First-principles data

Within HISS, ordered Cd0.25Hg0.75Se (R3m, rhombohedral) (under 0.5 GPa) is found to have a volume per atom of 28.5 Å3/atom.
Within optB88-vdW, Ga5IrZr3 (P-62m, hexagonal) is found to have a volume per atom of 17.8 Å3/atom.
Within DFT (PBEsol), LiHfPtGa (F-43m) is found to have a volume per atom of 15.2 Å3/atom.
In experiments on As2S3 (P-1), the volume is 24.42 Å³/atom (diffraction). anorpiment (As2S3) was studied in rVV10, where its volume per atom equals 25.2 Å3/atom.
Within DFT (PBEsol), Cu2GeTe3 (P31m, trigonal) is found to have a volume per atom of 26.3 Å3/atom.
Experimentally, Cu5Sr (P6/mmm) has a volume of 16.21 Å³/atom (diffraction). Within WC, Cu5Sr (F-43m, cubic) is found to have a volume per atom of 14.7 Å3/atom.
Experiment gives InPO4 (Cmcm) a volume of 11.75 Å³/atom (diffraction). Within DFT (PBEsol), CrVO4-type InPO4 is found to have a volume per atom of 12.2 Å3/atom.
Within r2SCAN meta-GGA, Sr6Sb2AsBr3 (C2/m, monoclinic) is found to have a volume per atom of 35.9 Å3/atom.
Lu2S (P6_3mc, hexagonal) was studied in DFT (PBEsol), where its volume per atom equals 22.5 Å3/atom.
Ni2La2SiAs (P-6m2, hexagonal) was studied in SevenNet-l3i5 (machine-learned potential), where its volume per atom equals 20.7 Å3/atom.
Within DFT (PBEsol), Pb3Ge2Si (Imm2, orthorhombic) is found to have a volume per atom of 30.7 Å3/atom.
Ga2InSbAs2 (Imm2, orthorhombic) was studied in DFT-LDA, where its volume per atom equals 25.8 Å3/atom.
Within DFT (PBEsol), ordered In0.6Ga0.4P0.4Sb0.6 (R3m, rhombohedral) (under uniaxial strain of -0.5% in the [0001] direction) is found to have a volume per atom of 28.4 Å3/atom.
As measured, unstrained LiH (Fm-3m) has a volume of 8.45 Å³/atom (diffraction). Within rev-vdW-DF2, LiH (R3m) (-1.5% biaxial strain in the (0001) plane) is found to have a volume per atom of 8.0 Å3/atom.
AuAlSe2 (P42/m) was studied in r2SCAN meta-GGA, where its volume per atom equals 29.3 Å3/atom.
ordered BaZnSi0.5Ge0.5 (P-6m2, hexagonal) was studied in DFT (PBEsol), where its volume per atom equals 26.3 Å3/atom.